GGA-PBE run on A15 vanadium-gallium (#223) finished: total magnetic moment per atom = 0.18 μB per atom
r²SCAN+rVV10 run on EuCd2P2 (#164) finished: computed E_gap = 0.00 eV; vs measured: band gap 1.23 eV (4 K, infrared transmission edge)
revPBE+D3 run on hcp thulium finished: a-axis lattice constant = 3.513 Å, c-axis length = 5.456 Å; vs measured: a = 3.537, c = 5.562 Å (hcp, 293 K)
revPBE run on pyrite-type nickel disulfide finished: a-axis lattice constant = 5.693 Å; vs measured: a = 5.686 Å (pyrite type)
rev-vdW-DF2 run on CsCl-type thallium bromide (remark: without LO-TO splitting) finished: highest Γ-point phonon frequency = 41 cm⁻¹; vs measured: zone-centre TO phonon 43 cm⁻¹ (infrared reflectivity oscillator fit)
BEEF-vdW run on BaLa2In2S7 (#55) finished: ΔH_f = -1.60 eV/atom
GGA-PBEsol run on body-centered cubic lithium finished: mean atomic volume = 20.2 Å^3/atom; vs measured: volume 21.05 Å³/atom (20 K, diffraction)
BEEF-vdW run on V2C (Pbcn) finished: ΔH_f = -0.45 eV/atom; vs measured: V2C (β, hexagonal, P63/mmc): formation enthalpy -147.4 kJ/mol, or -0.5092 eV/atom (298 K)
r²SCAN+D3 run on manganese tetraboride (#14) (remark: in its own antiferromagnetic order) finished: total magnetic moment per atom = 0.00 μB per atom
r²SCAN with its own U and V run on ruthenium diselenide (#205), on the r2SCAN structure finished: computed E_gap = 1.17 eV; vs measured: optical gap 1.0 eV (298 K)
optB88-vdW run on NaCl-type potassium hydride finished: ΔH_f = -0.34 eV/atom; vs measured: formation enthalpy -57.82 kJ/mol (B1, 298 K)
RPBE run on orthorhombic gadolinium manganite finished: total magnetic moment per atom = 0.60 μB per atom
r²SCAN run on CeCu2Si2 (#139) finished: effective isotropic shear modulus μ = 77.6 GPa, E (polycrystalline average) = 190 GPa, isotropic Poisson's ratio = 0.221, stiffness matrix element C11 = 215 GPa, stiffness matrix element C12 = 46.2 GPa, stiffness matrix element C13 = 75.1 GPa
r²SCAN+rVV10 run on KH3Se2O6 (Pbcn) finished: cohesive energy = 3.67 eV/atom
PBE+D3 run on A15 V3Sn finished: mean atomic volume = 14.7 Å^3/atom; vs measured: volume 15.39 Å³/atom (diffraction)
HSE06, corrected for spin-orbit coupling run on BaPd(IO3)4 (#1) finished: ΔH_f = -0.60 eV/atom
HSEsol run on α-lanthanum sulfide finished: ΔH_f = -2.47 eV/atom; vs measured: formation enthalpy -1287 kJ/mol (orthorhombic)
r²SCAN run on magnesium silicide (#225) finished: bulk elastic modulus = 59 GPa; vs measured: bulk modulus 55 GPa
GGA-PBE run on awaruite (FeNi3) finished: spin contribution to the Fe magnetic moment = 2.92 Bohr magnetons, spin contribution to the Ni magnetic moment = 0.69 Bohr magnetons; vs measured: ordered moment 2.97 μB (for Fe, neutron diffraction), ordered moment 0.62 μB (for Ni, neutron diffraction)
optB86b-vdW run on chalcopyrite copper gallium telluride finished: ΔH_f = -0.23 eV/atom; vs measured: formation enthalpy -168.2 kJ/mol, or -0.4358 eV/atom
BLYP run on rhodium (#225) finished: stiffness matrix element C33 = 343 GPa, stiffness matrix element C44 = 143 GPa, stiffness matrix element C66 = 143 GPa; vs measured: C44 184.1 GPa (single crystal, 300 K)
HSEsol run on Cs3Bi2Br9 (P-3m1) finished: mean atomic volume = 38.2 Å^3/atom; vs measured: volume 38.79 Å³/atom (diffraction)
PBE+D3 run on HgCdSBr (#65) finished: ΔH_f = -0.26 eV/atom
r²SCAN+D3 run on gadolinium cuprate (#139) (remark: in its own antiferromagnetic order) finished: total magnetic moment per atom = 0.00 μB per atom